{"compound": "KOsO₂F₂", "space_group": "I4/mcm", "method": "r2SCAN+rVV10", "average volume per atom [Å3/atom]": 14}
{"compound": "SrAl₂Te₄", "space_group": "I422", "method": "DFT-HSE06", "average volume per atom [Å3/atom]": 34}
{"compound": "Ta₅Ni₂Ge", "space_group": "Fmmm", "system": "non-spin-polarized", "method": "DFT-r2SCAN", "average volume per atom [Å3/atom]": 16}
{"compound": "HfTi₂N₃Br₃", "space_group": "Pmmn", "method": "r2SCAN+D3", "average volume per atom [Å3/atom]": 19}
{"compound": "Ca2Ge", "space_group": "Pnma", "method": "DFT-r2SCAN", "average volume per atom [Å3/atom]": 28, "experiment": "Ca2Ge (P63mc): volume = 31.39 Å³/atom (diffraction)"}
{"compound": "K₂PdS₂", "space_group": "Immm", "method": "DFT-r2SCAN", "average volume per atom [Å3/atom]": 24}
{"compound": "germanium phosphide (GeP)", "space_group": "I4mm", "method": "r2SCAN+rVV10", "average volume per atom [Å3/atom]": 18, "experiment": "GeP (C2/m): volume = 20.75 Å³/atom (90 K, diffraction)"}
{"compound": "CaAuSb", "space_group": "F4̄3m", "method": "DFT-PBE", "average volume per atom [Å3/atom]": 26, "experiment": "CaAuSb (P63/mmc): volume = 23.85 Å³/atom (diffraction)"}
{"compound": "TmFe2Si2", "space_group": "I4/mmm", "method": "DFT-PBE", "average volume per atom [Å3/atom]": 15}
{"compound": "sulfur dibromide (SBr₂)", "space_group": "Cc", "method": "r2SCAN+D4", "average volume per atom [Å3/atom]": 31}
{"compound": "lithium orthoantimonate (Li₃SbO₄)", "space_group": "Cmcm", "method": "DFT-r2SCAN", "average volume per atom [Å3/atom]": 9, "experiment": "Li3SbO4 (P2/c): volume = 9.49 Å³/atom (293 K, diffraction)"}
{"compound": "BiB₂O₃F₃", "space_group": "P1", "method": "DFT-r2SCAN", "average volume per atom [Å3/atom]": 12}
{"compound": "LaYPd6", "space_group": "Fm-3m", "method": "DFT-r2SCAN", "average volume per atom [Å3/atom]": 18}
{"compound": "SbCl₂F₃", "space_group": "Cm", "method": "r2SCAN+D4", "average volume per atom [Å3/atom]": 21, "experiment": "SbCl2F3 (P21/c): volume = 22.25 Å³/atom (diffraction)"}
{"compound": "NbI₃Br", "space_group": "C2/m", "method": "r2SCAN+rVV10", "average volume per atom [Å3/atom]": 35}
{"compound": "CsRhSb", "space_group": "P4/nmm", "method": "DFT-PBE", "average volume per atom [Å3/atom]": 39}